How well do first-principles methods describe C8H7N3O3 (Cc)?

Volume. In the lab it is 10.13 Å³/atom (120 K, diffraction). Calculations give 9.67 Å³/atom with r²SCAN+rVV10.